DFT results

HSE06 run on tetragonal Mg2GeSiN4 (space group I-42m, #121) finished: cell volume per atom = 11 Å³ per atom
r2SCAN run on cubic Ti2TcAl (space group Fm-3m, #225), O_i center finished: binding energy of a single interstitial O atom = 3.96 eV, relaxation volume of one O interstitial = 5.3 Å3, change in total magnetization of the cell upon insertion of one O atom = 0.00 μB
r2SCAN+rVV10 run on orthorhombic BiSc3S6 (space group Pnma, #62) finished: compression modulus = 65 GPa
r2SCAN run on monoclinic Ca2Pt6Ge (space group C2/m, #12), (0 0 1)-oriented surface finished: surface energy per unit area = 1.0 J/m^2
r2SCAN run on hexagonal Sc3GeN2 (space group P63/mmc, #194) finished: elongation of the equilibrium crystal habit = 1.61, flatness of the equilibrium crystal habit = 1, percentage of total facet area from the dominant form in the equilibrium morphology = 56 %, weighted surface energy of the Wulff shape = 1.64 J/m^2, energy of formation for a particle 5 nanometres in size = -1.516 eV atom⁻¹, equilibrium morphology sphericity = 0.91
r2SCAN+U+rVV10 run on monoclinic Mo7SeBr16Cl8 (space group Cm, #8) finished: calculated Eg^SOC = 0.61 eV
r2SCAN run on rhombohedral Fe4RhGa2 (space group R-3m, #166), (0001)-oriented surface finished: surface energy per unit area = 1.9 J/m^2
r2SCAN run on triclinic K2GeSe3 (space group P-1, #2) finished: elastic shear modulus = 8 GPa, E = 20 GPa
r2SCAN run on CaCu4Sn2 (space group I4/mcm), (310) surface finished: vacuum work function = 4.1 eV
r2SCAN run on tetragonal VPt8 (space group I4/mmm, #139), (2 1 1)-oriented surface finished: surface energy per unit area = 2.1 J/m^2
r2SCAN+rVV10 run on monoclinic TiTaMo (space group C2/m, #12), (0 0 1)-oriented surface finished: surface energy per unit area = 2.9 J/m^2
r2SCAN+U run on monoclinic ZnMnSi2O6 (space group P21/c, #14), neutral Va_Mn center, in the manganese-rich limit finished: formation energy = 4.8 eV
r2SCAN run on monoclinic Cs4Na3CaAu8 (space group Pm, #6) finished: net spin moment = 0.0 μB per atom
r2SCAN run on monazite-type neodymium arsenate finished: elastic shear modulus = 53 GPa, E = 139 GPa
HSE06 run on orthorhombic Mg2PN3 (space group Cmc21, #36) finished: minimum vertical separation between the two lowest conduction bands near the CBM (HSE06, up to 5 eV) = 0.80 eV
r2SCAN run on monoclinic fergusonite lutetium niobate finished: cell volume per atom = 12 Å³ per atom
r2SCANh run on triclinic TlMg24Al15N32 (space group P1, #1), spin-restricted finished: calculated energy gap = 3.5 eV
r2SCAN+U run on monoclinic Sr7PbW16O48 (space group C2/m, #12) finished: cell volume per atom = 14 Å³ per atom
r2SCAN run on inverse spinel zinc orthostannate (space group Imma, #74), Mg_i center (remark: with one Zn atom pushed out of its site, may include the filling of a band, with the framework broken) finished: binding energy of a single interstitial Mg atom = 0.60 eV
r2SCAN+rVV10, against HSE06's band edges run on tetragonal Bi3O2S3 (space group I4/mmm, #139), H_i center finished: formation energy of H_i⁺ at the VBM = 0.39 eV
HSE06 run on rhombohedral Bi4Te3S3 (space group R3m, #160) finished: calculated min. direct gap = 0.62 eV, calculated Eg^SOC = 0.11 eV [expt.: Bi2Te1.5S1.5 (alloy, R-3m): band gap = 0.2 eV (ARPES at 10-80 K)]
r2SCAN+rVV10 run on tetragonal Y5Ag2Bi (space group I4/mcm, #140), (1 1 4)-oriented surface finished: surface energy per unit area = 1.2 J/m^2
r2SCAN run on orthorhombic BaErCuS3 (space group Cmcm, #63) finished: formation energy per atom = -2.0 eV atom⁻¹
the study of doping limits (r2SCAN, against HSE06's band edges) run on tetragonal Mg2HgZnSe4 (space group I-42m, #121) finished: n-type pinning energy below the CBM = -0.14 eV, p-type doping limit above the VBM = 0.21 eV
BEEF-vdW, on RPBE's structures run on monoclinic Zr4Ta2C5 (space group C2/m, #12), (1 3 1)-oriented surface finished: BEEF-vdW-computed energy of adsorption for CO = -2.23 eV
r2SCAN run on tetragonal CePd2Zn9 (space group I41/amd, #141), neutral Va_Zn center, in the zinc-rich limit finished: formation energy = 1.2 eV
r2SCAN run on Ca4Ni3C5 (space group C2/m) finished: formation energy per atom = -0.3 eV atom⁻¹
the study of doping limits (r2SCAN, against HSE06's band edges) run on monoclinic Ag2P3 (space group C2/m, #12) finished: n-type pinning energy below the CBM = -0.25 eV, p-type doping limit above the VBM = -0.44 eV
the study of doping limits (r2SCAN+rVV10, against HSE06's band edges) run on tetragonal Mg2Cd3Se5 (space group I-4m2, #119) finished: n-type pinning energy below the CBM = -0.57 eV, p-type doping limit above the VBM = 0.10 eV, min(n-type doping limit below CBM, p-type doping limit above VBM) = -0.57 eV
HSE06+TS (on r2SCAN's structures, with its gain from restacking) run on monoclinic MgRh2Te4 (space group C2/m, #12), scheme: MBD-FI, parts: layers finished: exfoliation energy from HSE06 with the Tkatchenko–Scheffler correction = 32.8 meV Å⁻²
r2SCAN+rVV10 run on Ba2In5P5 (space group Pnma) finished: density = 5.27 g/cm^3, energy relative to competing phases = -3 meV/atom, cohesive energy Ec = 3.66 eV atom⁻¹
r2SCAN+U run on RbNa2CrO4 (space group I-42m) finished: net spin moment = 0.0 μB per atom